{"formula": "ZnMoN2", "sg": "P6_3/mmc", "case": "ε_biax = +0.5% in the (0001) plane", "xc": "HSE", "calculated E_gap [eV]": 1.0}
{"formula": "NaHgSbS4", "sg": "I-4", "xc": "HSE", "calculated E_gap [eV]": 2.7}
{"formula": "Ruddlesden-Popper Sr2TiO4", "sg": "I4/mmm", "case": "strained +1.5% in shear between [100] and [001]", "xc": "r²SCAN+rVV10", "calculated E_gap [eV]": 2.4, "observed": "unstrained Sr2TiO4 (I4/mmm): band gap = 3.5 eV (powder, UV-Vis against BaSO4)"}
{"formula": "AuGeSb", "sg": "P3m1", "case": "keeping the AuGeAs lattice", "xc": "optB86b-vdW", "calculated E_gap [eV]": 0.0}